We ran r²SCAN on Ti₂In₂N (C2/m) and found that its V/N is 16.5 A^3/atom. We ran PBEsol on ordered PbS₀.₂₅Te₀.₅Se₀.₂₅ (I4/mmm) and found that its V/N is 30.4 A^3/atom. We ran PBEsol on SrZn₂ (P6/mmm) and found that its V/N is 24.1 A^3/atom. Experiment gives SrZn2 (Imma) a volume of 24.28 Å³/atom (diffraction). We ran HSE06 on ordered Rb₀.₅K₀.₅CdP (P3̄m1) and found that its V/N is 29.3 A^3/atom. When AgAl3As2Te2 (P-4m2) is calculated with PBEsol, the V/N is 26.2 A^3/atom. When CrSeI (P2₁/m) is calculated with r²SCAN+rVV10, the V/N is 26.9 A^3/atom. We ran SevenNet-0 (machine-learned potential) on Zn3Cd5SeTe7 (Pmm2) and found that its V/N is 32.8 A^3/atom. When Zr₂Zn₃Al₃ (Pmmm) is calculated with PBEsol, the V/N is 16.3 A^3/atom.